First-principles data

DFT-LDA run on indium bismuthide (P4/nmm, No. 129), compare: structure finished: computed Kohn–Sham gap in the local-density approximation (LDA) = 0.00 eV
r2SCAN meta-GGA run on Zn4Th (I4/mmm, No. 139) finished: volume per atom = 18 Å³/atom [experimental value: volume = 18.91 Å³/atom (diffraction)]